Simulation summary

r2SCAN predicts that InGa3Sn3 (space group P63/m) has an atomic volume of 23.6 Å3/atom.
r2SCAN predicts that Na4NpO4(OH)3·2H2O (space group P-1) has an atomic volume of 11.0 Å3/atom. As measured, it has a volume of 11.22 Å³/atom (293 K, diffraction).
r²SCAN+rVV10 predicts that SnS (space group P2₁2₁2₁, orthorhombic) has an atomic volume of 25.3 Å3/atom. In the lab, SnS (Pnma) shows a volume of 24.19 Å³/atom (diffraction).
r²SCAN+rVV10 gives C22H12N2O2S (space group P-1) an atomic volume of 9.8 Å3/atom. In experiments on it, the volume is 10.21 Å³/atom (173 K, diffraction).